KTeF5 [Cm]
functional: r2SCAN+rVV10
mean atomic volume: 15.9 Å³/atom
lab value: KTeF5 (Pbcm): volume 17.48 Å³/atom (diffraction)